Simulation summary

RPBE gives Ta2O5 (Cmmm) (+3% uniaxial strain along [001], other dimensions held) a calculated band gap of 1.94 eV. In the lab, unstrained Ta2O5 (phase not stated) shows a band gap of 3.9 eV.

LDA gives orthorhombic Ca1 Mn1 O4 Sn1 (Imma) a volume of 13.2 Å³ per atom.

SevenNet-0+D3(BJ) (machine-learned potential) gives rhombohedral Mo1 Se1 Te1 (R3m) a formation energy of -0.51 eV per atom.

PW91 predicts that NiAs-type NiSb has a density of states within about 0.2 eV of the Fermi level of 0.516 states/eV per atom and a mean Fermi velocity of 6.560 10⁵ m/s.

r2SCAN predicts that orthorhombic Ge3 O8 Pb5 (Imm2) has a hole mass (harmonic mean over directions) of 1.758 m_e.

PBE gives cubic SrTiO3 (Pm-3m) (at 6 GPa) a mean electron effective mass of 0.55 electron masses. In experiments on SrTiO3 (Pm-3m), the electron mass is 1.8 mₑ (roughly, a density-of-states mass, at light doping, below 9 K, from the electronic specific heat, on Nb-doped single crystals).

r2SCAN predicts that monoclinic C3 Ta2 Zr1 (P21/m) (-0.5% [001] uniaxial strain) has a density of states within about 0.4 eV of the Fermi level of 0.272 states/eV per atom, an energy relative to the unstrained cell of 0.414 meV/atom and a uniaxial stress, positive in tension of -2.343 GPa.

MACE-MPA-0 (machine-learned potential) gives monoclinic ordered CdW0.5Mo0.5O4 (P2) a volume of 13.3 Å³ per atom.

GW (G0W0@LDA) gives hexagonal diamond Si a calculated smallest direct gap of 1.536 eV. Experiment gives Si (Fd-3m) a smallest direct gap of 3.37 eV (0 K, at Gamma point).

GFN1-xTB (tight binding) gives orthorhombic Al1 B5 N6 (Amm2) (under an applied pressure of 1 GPa) a volume of 10.0 Å³ per atom.

GFN1-xTB (tight binding) gives rhombohedral C1 Ge1 Si3 (R3m) (ε_biax = +2.4% in the (0001) plane) a density of states within about 0.2 eV of the Fermi level of 0.077 states/eV per atom, an energy relative to the unstrained cell of 11.04 meV/atom and a mean in-plane stress, positive in tension of 4.010 GPa.

PBEsol predicts that hexagonal N2 Ta1 V1 (P-6) (under an applied pressure of 6 GPa) has a volume of 10.0 Å³ per atom.

PBEsol predicts that orthorhombic ordered InAs0.75Sb0.25 (Amm2) (ε_biax = -4.5% in the (001) plane) has an energy relative to the unstrained cell of 28.66 meV/atom and a mean in-plane stress, positive in tension of -3.577 GPa.

MACE-MPA-0 (machine-learned potential) predicts that Nb2MnB2 (P4/mbm) has an elastic constant C44 of 214.5 GPa, a Poisson's ratio (Hill average) of 0.256, a longitudinal speed of sound in a polycrystal of 8.088 km/s, a transverse speed of sound in a polycrystal of 4.631 km/s and an elastic Debye temperature of 681.5 K.

PBEsol predicts that trigonal Al2 Si2 Sr1 (P-3m1) (+1% [0001] uniaxial strain) (remark: without LO-TO splitting) has a highest zone-center phonon frequency of 368 cm⁻¹.

PBEsol gives hexagonal As1 I2 K1 Sr2 (P-6m2) (at the lattice parameters of RbSr2AsI2) a lowest optical phonon at the zone centre (negative if imaginary) of 40.15 cm⁻¹.

r2SCAN gives GdScTe2 (R-3m) (-1.6% uniaxial strain along [1-100]) (remark: doubtful) a density of states within about 0.2 eV of the Fermi level of 0.648 states/eV per atom and a spin polarisation near the Fermi level of -14.51 %.

LAK gives hexagonal ordered Si0.5Sn0.5 (P63mc) (under an applied pressure of 2 GPa) an enthalpy relative to the I-4m2 structure of -419.4 meV/atom.

PBEsol predicts that a two-dimensional structure of Cl1 Ni1 O1 has a formation energy of -0.71 eV per atom.

r2SCAN predicts that orthorhombic O4 Ti1 W1 (Pmmm) (ε_biax = +1.5% in the (100) plane) has a calculated band gap of 0.00 eV.

PBE+D3(BJ) gives trigonal Be2 I1 Sb1 (P3m1) a lowest optical phonon at the zone centre (negative if imaginary) of 43.74 cm⁻¹.

PBEsol predicts that NaLiTaNbO6 (R3) has a mean electron effective mass of 1.20 electron masses.

PBE gives TaWCN (Pmm2) a volume of 10.8 Å³ per atom.

MACE-MPA-0 (machine-learned potential) predicts that Mn2YNbO6 (Cc) has a lowest optical phonon at the zone centre (negative if imaginary) of 79.03 cm⁻¹.